Computed values

When GaPd (P213) is measured, the formation enthalpy is -143 kJ/mol (give or take 0.024, by high-temperature direct synthesis calorimetry). We ran r²SCAN on cubic GaPd [P2_13] and found that its formation energy is -0.65 eV per atom.
We ran HSEsol on tetragonal CdMgGe2As4 [I-4] and found that its formation energy is -0.24 eV per atom.
We ran r2SCAN+rVV10 on tetragonal Sn2HgMgAs4 [I-4] and found that its formation energy is -0.22 eV per atom.
When triclinic WNbO5 [P-1] is calculated with HSEsol, the formation energy is -2.42 eV per atom.